Computed values

(110) full-Heusler TiCo2Si surface, 6.0 Å thick
functional: PET-OMat-S (machine-learned potential)
γ_surf: 1.81 J m-2

SrPdAgAs2 in P4/nmm
functional: PET-OMat-S (machine-learned potential)
wavenumber of the lowest-lying optical phonon at the Brillouin zone centre (negative if imaginary): 50.08 cm⁻¹

MnPdO4, N substitutional on O (next to 2 Mn and 1 Pd) in a sheet, 1/24 substitution
functional: r²SCAN
remark: not the ground state; doubtful
total spin magnetic moment of the cell: 17 μB
largest local spin magnetic moment μ_spin: 2.718 μB

BaSrCuAsO in Pm
functional: HSE
Hill shear modulus: 32.74 GPa
Young's modulus E in the Hill approximation: 82.21 GPa
ΔE_mix vs. P21/m Ba2CuAsO and P21/m Sr2CuAsO: 10.98 meV per atom
Poisson's ratio (Hill): 0.255
longitudinal wave speed cL in a polycrystal: 4.263 km s⁻¹
polycrystalline transverse sound velocity: 2.443 km s⁻¹

CrRh8 in I4/mmm, (110) surface, 11.3 Å film
functional: vdW-DF-C09
DOS within ~0.2 eV of EF: 1.250 states/eV per atom

Cd3Zn4O7 in R3m, neutral Cd vacancy (site 2 of 3), 42-atom cell
functional: r²SCAN
largest local spin magnetic moment μ_spin: 0.475 μB

(010) V5Co surface in Cmmm, No. 65, 12.2 Å thick
functional: HISS
WF: 5.08 eV

La8AsTe4S3 in R-3m, No. 166, Br substitutional on S, 1/6 substitution
functional: r²SCAN
substitutional energy: 1.73 eV

B2PSb in R3m, No. 160
functional: r²SCAN-L
E_form: 0.09 eV per atom

ZrPd5Zn4 in P4/mmm
functional: SevenNet-0 (machine-learned potential)
remark: doubtful: it relaxed to a cell whose proportions differ from the given one's by over 8%; without LO-TO splitting
highest phonon wavenumber at q = 0 (without LO–TO splitting): 163 cm⁻¹

Cd2HgZnTe4 in Amm2, Bi substituting for Te (next to 2 Cd and 2 Hg), 1 in 16
functional: HSE
remark: doubtful
calculated maximum bandgap in the neighbourhood of the Fermi energy: 0.520 eV

wurtzite-derived Mg2PN3
functional: HISS
calculated maximum bandgap in the neighbourhood of the Fermi energy: 6.008 eV
calculated energy separation between the highest filled and lowest empty states: 6.008 eV
observed: optical gap 5.0 eV (at an unstated temperature, by diffuse reflectance spectroscopy)

(010) Sr2Ir2CuSi3 surface in Amm2, No. 38, 6.3 Å thick
functional: DFT-LDA
remark: doubtful: it includes the strain energy of another functional's geometry
γ_surf: 1.69 J m-2

InGa6P5As2 in R3m, neutral P vacancy (site 5 of 5), 42-atom cell, from the pure elements
functional: HSE
remark: doubtful: it includes the strain energy of another functional's geometry
E_f: 4.03 eV

Ag7In in Fm-3m, No. 225, Cd substitutional on In, 1/4 substitution
functional: PET-OMAD-S (machine-learned potential)
substitutional energy: -0.02 eV

copper gallium oxide in Pna21, No. 33, Zn substitutional on Cu, 1/8 substitution
functional: r²SCAN
calculated energy separation between the highest filled and lowest empty states: 0.000 eV

Na4MoN2S2 in P-1, No. 2
functional: HSE
calculated E_gap: 3.10 eV

(100) NbPd8 surface in I4/mmm, No. 139, 8.2 Å thick
functional: r²SCAN
DOS within ~0.2 eV of EF: 0.988 states/eV per atom

Ge5Si3C6 in Cm, Al substituting for Ge (site 5 of 5), 1 in 20
functional: r²SCAN
lattice constant a: 23.72 Å
b: 3.239 Å
length of lattice vector c: 4.764 Å
average nearest-neighbor distance at the 2-coordinate dopant site: 1.981 Å
volumetric strain based on volume per atom: 0.014 %

Nb2MoVS8 in Pmm2, No. 25
functional: rVV10
E_form: -1.06 eV per atom

V2W3N5 in Cm, neutral V vacancy (site 1 of 2), 30-atom cell
functional: HSEsol
DOS within ~0.4 eV of EF: 0.258 states/eV per atom

NaAlSi in P4/nmm, No. 129, neutral Si-on-Al antisite defect, 24-site supercell
functional: GGA-PBEsol
DOS within ~0.4 eV of EF: 0.170 states/eV per atom

HfSn2S6 in P-31m, No. 162, 2D form, 1-layer-thick film
functional: rVV10
calculated Eg^dir: 1.023 eV

Mg2SeI2 in P-3m1, sheet, 3 layers
functional: SevenNet-l3i5+D3(BJ) (machine-learned potential)
energy of cleavage: 0.24 J m-2